Calculated properties

MgHfZn, (100) thin film, about 8 Å thick, with Cd for the outermost Mg by WC => workfunction 3.18 eV
WMo₃S₆Te₂ (#187), neutral Mo interstitial, 36-atom cell, from the pure elements by DFT-PBEsol (remark: doubtful: it includes the strain energy of another functional's geometry) => energy of formation 2.69 eV
Pd4Zn2GaSn (P4/mmm), neutral Sn-on-Pd antisite, 32-atom cell, from the pure elements by DFT-HSE06 (remark: doubtful: it includes the strain energy of another functional's geometry) => energy of formation 2.55 eV
211 MAX phase Nb₂AlC by HISS => DOS near EF (about ±0.4 eV) 0.272 states/eV per atom
TiTaNb2C3 (R3m), neutral Ta-on-Ti antisite, 28-atom cell, from the pure elements by DFT-HSE06 (remark: doubtful: it includes the strain energy of another functional's geometry) => energy of formation 0.23 eV
MgSc₃Ni₂ (#123), (1 1 0) facet, 8.9 Å film by DFT-HSE06 (remark: doubtful: it includes the strain energy of another functional's geometry) => specific surface energy 1.20 J m⁻²
Nb₁₄MoRh (#123), W at the Nb position (site 1 of 5), 1 in 28 by DFT-r2SCAN => DOS near EF (about ±0.4 eV) 0.992 states/eV per atom
Ge₂SbS₃ (#2), Se at the Sb position, 1 in 6 by DFT-r2SCAN (remark: doubtful: it includes the strain energy of another functional's geometry) => substitution energy E_sub 0.75 eV
ScPd₅Ag₂, (100) thin film, about 8 Å thick ({110} on the underlying tetragonal axes), with Au for the outermost Ag by DFT-r2SCAN => DOS near EF (about ±0.2 eV) 0.484 states/eV per atom
Cu3Au-type HfIr₃ by OFR2 => mean atomic volume 15.1 Å^3/atom; vs experimental value: volume = 15.23 Å³/atom (diffraction)
Hf₂TiGe₂ (#127), neutral interstitial N, 30-atom cell by vdW-DF3-opt1 => DOS near EF (about ±0.4 eV) 0.632 states/eV per atom
Ag₆Al₅ (#8), Pb at the Al position (next to 4 Ag and 8 Al), 1 in 15 by DFT-HSE06 => substitution energy E_sub 1.07 eV
Rh₂AgSi (#123), (1 1 0) facet, 8.1 Å film by MACE-MPA-0 (machine-learned potential) => specific surface energy 1.50 J m⁻²
IrNiGe2 (Pmc21) by DFT-r2SCAN => DOS near EF (about ±0.4 eV) 0.301 states/eV per atom
HfZr₂NbN₄ (#160), (11-20) facet, 4.8 Å film by DFT-HSE06 => computed Eg 0.00 eV
WCr (#129), (0 0 1) facet, 6.0 Å film by MS-PBEl => computed Eg 0.00 eV
SrMg₂Rh (#63), Ca at the Mg position, 1 in 16 by DFT-HSE06 => DOS near EF (about ±0.4 eV) 0.422 states/eV per atom
AlB2NSb2 (Cm) by HISS (remark: doubtful: the average over energy may be far from the value at the Fermi level itself, and can even change the other way) => DOS near EF (about ±0.4 eV) 0.024 states/eV per atom
Mo₆CdS₈ (#148) by DFT-PBEsol => DOS near EF (about ±0.4 eV) 0.471 states/eV per atom
Na₃WO₄Cl (#129), P at the O position, 1 in 16 by DFT-HSE06 => computed largest energy gap near the Fermi level 1.975 eV, computed E_LUMO − E_HOMO 1.559 eV, total spin moment per cell 1 Bohr magnetons, largest local magnetic moment (spin contribution) 0.431 Bohr magnetons
ScAsTe (#129), Ge at the As position, 1 in 8 by M06-SX => DOS near EF (about ±0.4 eV) 0.200 states/eV per atom
Sc₂Au₄ZnGa (#166), (10-10) facet, 4.0 Å film by DFT-PBEsol => workfunction 4.03 eV
VCr₃ (#63) by r2SCAN+rVV10 => mean atomic volume 11.6 Å^3/atom
TiTa2Ge6 (C222) by DFT-PBEsol => lowest zone-center optical phonon frequency (negative if imaginary) 84.53 cm-1
Cd₃Hg₄ZnTe₈ (#6), neutral vacancy on the Cd sublattice (site 3 of 3), 32-atom cell by DFT-r2SCAN => average nearest-neighbor outward relaxation at the defect site -0.259 angstrom, displacement d_max of the most displaced host atom 0.316 angstrom
Ba₂PtPd (#11), (1 0 0) facet, 11.4 Å film by DFT-HSE06 => computed Eg 0.00 eV
LiO₂Cl, S at the Cl position in a sheet, 1 in 8 by DFT-PBEsol (remark: doubtful: two programs disagree under PBEsol) => largest local magnetic moment (spin contribution) 0.340 Bohr magnetons
Ag₆SnSb (#123), neutral vacancy on the Sb sublattice, 32-atom cell, from the pure elements by SCAN+rVV10 (remark: doubtful: it includes the strain energy of another functional's geometry) => energy of formation 1.29 eV
Ti₄Fe₅Ga (#123) by DFT-r2SCAN => DOS near EF (about ±0.2 eV) 0.297 states/eV per atom
Ba₃ZrTa₂O₉ (#123), neutral vacancy on the O sublattice (site 3 of 4), 30-atom cell, from the pure elements by DFT-HSE06 (remark: doubtful: it includes the strain energy of another functional's geometry) => energy of formation 6.90 eV
TaMnTe₂ (#14), two-dimensional crystal, 2 layers by r2SCAN+D3(BJ) => cleavage energy 0.49 J m⁻²
Ti₃GeO₈ (#115) by WC => computed largest energy gap near the Fermi level 1.936 eV, computed E_LUMO − E_HOMO 1.936 eV